DFT results

SevenNet-0 (machine-learned potential) run on rock-salt scandium nitride, neutral vacancy on the nitrogen sublattice (VN), N-rich environment, 32 atoms per supercell finished: defect formation energy = 3.48 eV
DFT-PBE run on SnGe2SiO8 (space group C2), Ga substituting for Ge, 1 in 4 (remark: doubtful: it includes the strain energy of another functional's geometry) finished: energy of substitution = 1.79 eV
HSE06@PBE run on tungsten sulfoselenide (WSeS) (space group C2/m) finished: calculated lowest direct bandgap = 1.978 eV; vs lab value: WSeS (alloy, P63/mmc): optical gap = 1.77 eV (1 layer, micro-photoluminescence peak)
LDA (VWN) run on In2SeS (space group R3m), sheet, 3 layers finished: calculated VBM–CBM gap = 0.70 eV
DFT-PBE run on Mg2In3AlO8 (space group R-3m) finished: calculated maximum bandgap in the neighbourhood of the Fermi energy = 2.151 eV, calculated HOMO-LUMO gap = 2.151 eV
DFT-PBEsol run on rock-salt CsBr (space group Fm-3m), (001) surface, 14.4 Å film finished: E_vac − E_VBM = 5.67 eV; vs lab value: CsBr (Pm-3m): ionisation energy = 7.29 eV (photoelectric threshold)
HSE06@PBE run on SnBiSbTe4, neutral vacancy on the tellurium sublattice (VTe) (next to 3 Bi and 3 Sn) in a sheet, 28 atoms per supercell finished: calculated maximum bandgap in the neighbourhood of the Fermi energy = 0.370 eV, calculated HOMO-LUMO gap = 0.228 eV
BLYP run on Co2AsI (space group P-6m2), (11-20) surface, 10.8 Å film finished: work function = 4.05 eV
rev-vdW-DF2 run on Sn2SeTe (space group P21/m) finished: ΔE_f = -0.37 eV atom⁻¹
DFT-PBEsol run on barium hexafluoroplumbate (BaPbF6) (space group R-3m), neutral vacancy on the fluorine sublattice (VF), (0001) biaxial strain ε = +1.6%, 24-atom cell, relative to the pure elements finished: defect formation energy = 2.82 eV
PBE+D3(BJ) run on As2SSe2 (space group Cm), sheet, 1 layer (remark: doubtful) finished: EA = 4.23 eV
DFT-PBE run on TlIn (space group Imma), (110) surface plane, 11.3 Å thick film (remark: doubtful) finished: density of states within about 0.2 eV of the Fermi energy = 0.549 states/eV per atom
r2SCAN+rVV10 run on tin monoxide (SnO) (space group Pmn2_1) finished: cell volume per atom = 19.0 Å3/atom; vs lab value: SnO (P4/nmm): volume = 18.13 Å³/atom (296 K, diffraction)
DFT-PBE run on Li2AlBS4 (space group I-4) finished: D_calc = 2.114 g/cm³, mean nearest-neighbour distance = 2.117 Å, lattice parameter a = 5.506 Å, c lattice constant = 9.322 Å, average distance from B to its 4 nearest neighbors = 1.949 Å, average distance from Al to its 4 nearest neighbors = 2.276 Å
revPBE run on TaNbC2 (space group P-6m2), sulfur substituting for carbon (SC) (next to 3 Nb and 2 Ta), sublattice concentration 1/16 (remark: doubtful: it includes the strain energy of another functional's geometry) finished: energy of substitution = 1.43 eV
DFT-PBE run on Ta2NbVN4 (space group Amm2) finished: cell volume per atom = 10.4 Å3/atom